Computed values

YInO3 (Pnma) | SG4 | calculated widest gap near the Fermi level 2.755 eV | calculated gap between filled and empty levels 2.755 eV; vs measured: YInO3 (P63cm): band gap = 3.8 eV (powder, diffuse reflectance edge)